Crystal  Symmetry  Case  experimental value  Functional  Remark  Result
Zn$_{4}$CdMg$_{3}$O$_{8}$  Pm  +2% strain along the [001] axis, no transverse cell relaxation  -  GGA-PBEsol  -  m$_{e}$* 0.19 m_e
Hg$_{2}$SeTe  P3m1  -  -  GGA-PBE  -  frequency of the lowest Γ-point optical mode (negative values denote imaginary frequencies) 16.71 cm-1
trigonal magnesium antimonide  -  -  longitudinal speed of sound = 3.79 km/s, transverse speed of sound = 1.98 km/s, Debye temperature = 241 K (single crystal, calorimetric, T^3 term of low-temperature heat capacity)  PBEsol+SOC  -  elastic constant C$_{44}$ 17.32 GPa; VRH Poisson's ratio 0.322; polycrystalline longitudinal sound velocity 4.111 km/s; polycrystalline transverse sound velocity 2.107 km/s; elastic Debye temperature θ$_{D}$ 237.9 K
selenium  Pmc2$_{1}$  at 1.5 GPa  -  LDA  doubtful  average Fermi velocity 11.71 10⁵ m/s